Computed values

[the study of a defect (r2SCAN, against HSE06's band edges)] orthorhombic CdCu2S4Si (Pmn2_1), F(i): E_form (mid-gap Fermi level, growth conditions favoring the defect) = 1.41 eV, energy to form the interstitial from its elemental reservoir at a mid-gap Fermi level = -2.45 eV
[r2SCAN meta-GGA] layered perovskite Ca3O7Ti2: formation energy of a surface O vacancy = 5.72 eV
[r2SCAN+rVV10] VTe2 (C2/m) (remark: the magnetic order is undecided): largest atomic magnetic moment = 1.55 μ_B, spontaneous magnetization = 0.20 T, absolute DOS spin polarization at E_F = 57 %, energetic preference for ferromagnetism over the lowest-lying alternative ordering = 2 meV per magnetic atom
[r2SCAN+rVV10] tetragonal Cu2HfRh (I4/mmm): mean atomic volume = 14.1 Å³/atom
[r2SCAN meta-GGA] monoclinic CoIr16Si15 (Cm): mean atomic volume = 14.0 Å³/atom
[r2SCAN meta-GGA] orthorhombic HfN4Ti2 (Cmcm), He(i): change in total magnetization of the cell upon insertion of one He atom = 0.00 μ_B
[r2SCAN meta-GGA] 2H-molybdenum ditelluride (P6_3/mmc), no spin: ΔH_f = -0.30 eV per atom [lab value: MoTe2 (P21/m): formation enthalpy -84 kJ/mol (powder, 298.15 K, quoted from O'Hare and Hope)]
[a search for surface states (r2SCAN, from the crystal's gap and with no slab)] tetragonal In2SnTe (I-42d) (remark: with no slab calculated): computed surface E_g with a semi-local functional = 0.00 eV
[r2SCAN meta-GGA] orthorhombic rubidium gadolinium bis(molybdate) (RbGdMo2O8) (Pbcn): energy cost of the most favourable interchange of two atoms of different species = 2.93 eV
[HSE06 hybrid DFT] orthorhombic GaLaO5Sr2 (Fmmm): ΔH_f = -2.79 eV per atom
[r2SCAN meta-GGA] (11-20) rhombohedral Co8Fe3Ga4Hf surface (R-3m): E_surf = 2.13 J/m^2
[r2SCAN meta-GGA] P4O6 (Fd-3m), no spin: ΔH_f = -1.60 eV per atom [lab value: P4O6 (P21/m): formation enthalpy -1640 kJ/mol (298 K, relative to white phosphorus)]
[HSE06 hybrid DFT] orthorhombic aluminum vanadate (AlVO4) (Cmcm): computed E_g = 4.88 eV
[r2SCAN+rVV10] PbCuAsO4 (P-1): mean atomic volume = 14.7 Å³/atom
[r2SCAN meta-GGA] (0 1 0) orthorhombic N5Sc4Zr surface (Immm) (remark: on (010), with the saddle 0.07 eV below the gas): kinetic barrier to dissociative adsorption of NH3 gas with the r2SCAN meta-GGA = 0.00 eV
[G0W0 with the Bethe-Salpeter equation (from r2SCAN)] Cs2SCl6 (Fm-3m) (remark: estimated for the indirect exciton, with the direct one at 3.46 eV): computed optical energy gap from BSE on top of G0W0 = 3.21 eV